First-principles data

When epsilon-MoO₃ is calculated with GLLB-SC, the calculated minimum direct energy gap is 4.424 eV. Measurements on MoO3 (orthorhombic alpha-MoO3, Pnma) find a smallest direct gap of 3.2 eV (nanostructure, diffuse reflectance spectroscopy).

We ran DFT-LDA on CaBiSe₃ (C2/m) (remark: doubtful: it includes the strain energy of another functional's geometry) and found that its ΔEf is -0.8 eV/atom.

When IrAgCu₂Al₄ (Cmm2) is calculated with DFT (PBEsol), the electronic density of states near the Fermi level (within about 0.2 eV) is 0.284 states/eV per atom, the G_Hill is 52.98 GPa, the Young's modulus (Voigt–Reuss–Hill average) is 142.2 GPa, the Hill-averaged Poisson ratio is 0.342, the polycrystalline longitudinal sound velocity is 5.247 km s⁻¹ and the transverse acoustic velocity vT in polycrystalline form is 2.572 km s⁻¹.

When PtPd₂Cd (P4/mmm) is calculated with hybrid DFT (HSE06) (remark: without LO-TO splitting), the highest optical phonon frequency at Γ is 200 cm-1.

We ran MACE-MPA-0 (machine-learned potential) on L12 Fe3Pt (Pm-3m) and found that its lowest zone-center optical phonon frequency (negative if imaginary) is 126.5 cm-1.

When HfSiC2 (R3m) is calculated with DFT (r2SCAN), the calculated minimum direct energy gap is 1.595 eV.

When MgLaCu₂Ge₂ (P3̄m1) is calculated with DFT (PBEsol), the bulk resistivity at room temperature is 22 μΩ·cm.

When Cu₂HgBrCl₂I (P1) (+0.8% biaxial strain in the (001) plane) is calculated with GFN1-xTB (tight binding), the average volume per atom is 28 Å³ per atom.

We ran rSCAN on ordered W₀.₅Mo₀.₅Ni (Pm) and found that its electronic density of states near the Fermi level (within about 0.2 eV) is 0.856 states/eV per atom.

We ran DD-PBE0 on MgCd₂ZnO₄ (Amm2) and found that its calculated VBM–CBM gap is 2.2 eV.

We ran PET-OMat-S+D3(BJ) (machine-learned potential) on ScPS₂Se₂ (C2) and found that its ΔEf is -0.8 eV/atom.

When CuAu-ordered Ga₀.₅Al₀.₅N (at 5 GPa) is calculated with r²SCAN+D3(BJ), the average volume per atom is 11 Å³ per atom.

We ran r²SCAN+D3(BJ)-ATM on Mg₂SO (Cmmm) (+5.4% shear strain between [010] and [100]) and found that its lowest zone-center optical phonon frequency (negative if imaginary) is 62.09 cm-1, its one-third of the trace of the high-frequency dielectric tensor is 3.434 and its directionally averaged long-wavelength refractive index is 1.853.

When Ba₂HfMnO₆ (Fm3̄m) is calculated with PET-OMat-S (machine-learned potential) (remark: not the ground state), the polycrystalline longitudinal sound velocity is 6.218 km s⁻¹, the transverse acoustic velocity vT in polycrystalline form is 3.716 km s⁻¹ and the Debye temperature derived from elastic moduli is 514.4 K.

When Na₂MgTiTe₄ (P2/m) is calculated with DFT (r2SCAN), the electronic density of states near the Fermi level (within about 0.2 eV) is 0.161 states/eV per atom.

We ran optB88-vdW on SrCu₅ (F4̄3m) (remark: without LO-TO splitting) and found that its highest optical phonon frequency at Γ is 245 cm-1.

When Pt₂Cu₃Ni₃ (Fmmm) is calculated with DFT (PBEsol), the energy of mixing ΔE_mix (reference states: PtNi₃ and PtCu₃, both in space group Pm3̄m) is 41.25 meV/atom, the Hill-averaged Poisson ratio is 0.337, the polycrystalline longitudinal sound velocity is 4.979 km s⁻¹, the transverse acoustic velocity vT in polycrystalline form is 2.471 km s⁻¹ and the Debye temperature derived from elastic moduli is 361.1 K.

We ran DFT (r2SCAN) on Ra₃Sr₃S₂O₄ (P1̄) and found that its lowest zone-center optical phonon frequency (negative if imaginary) is -34.00 cm-1, its one-third of the trace of the high-frequency dielectric tensor is 4.068 and its directionally averaged long-wavelength refractive index is 2.017.

When RbAg₂AuS₂ (C2/m) (+1.6% biaxial strain in the (010) plane) is calculated with DFT (PBEsol), the average volume per atom is 28 Å³ per atom.

When Ga₄P₃N (P6₃mc) is calculated with PET-MAD-S 1.6 (machine-learned potential), the mean κ_lat (T = 300 K) is 60.25 W m-1 K-1, the in-plane (⊥ c) lattice thermal conductivity at 300 K is 57.15 W m-1 K-1, the phonon thermal conductivity along the c-axis at 300 K is 66.46 W m-1 K-1 and the isotopically pure lattice thermal conductivity κ_pure at 300 K, averaged over x, y and z is 62.95 W m-1 K-1.

We ran optB88-vdW on MgMo₂Au₃ (P4/mmm) (remark: doubtful: it includes the strain energy of another functional's geometry) and found that its ΔEf is 0.0 eV/atom.

We ran rVV10 on Zr₂PbGeS₆Se₂ (Cm) (+1% biaxial strain in the (100) plane) and found that its lowest zone-center optical phonon frequency (negative if imaginary) is 26.40 cm-1.

We ran PET-OMat-S+D3(BJ) (machine-learned potential) on Sr4Te3 (R-3m) (at 1 GPa) and found that its average volume per atom is 38 Å³ per atom.

We ran DFT (r2SCAN) on ScAgGa (P6̄m2) (+0.75% uniaxial strain along [1-100]) and found that its lowest zone-center optical phonon frequency (negative if imaginary) is 95.41 cm-1.